[MACE-MPA-0 (machine-learned potential)] Mg2ZrSnO6 (#225) (remark: without LO-TO splitting): ω_max(Γ) = 872 1/cm
[PBE] Pb2TiSnO6 (#225), -1% uniaxial strain along [110] (remark: doubtful): hole effective mass (harmonic mean over directions) = 0.832 mₑ
[SevenNet-l3i5+D3(BJ) (machine-learned potential)] LaAgOSe (P3m1): softest optical mode frequency at q = 0 (negative if unstable) = 39.43 1/cm
[PBEsol] mercuric telluride (#216): atomic volume = 35 Å^3/atom; vs experiment: volume = 33.85 Å³/atom (diffraction)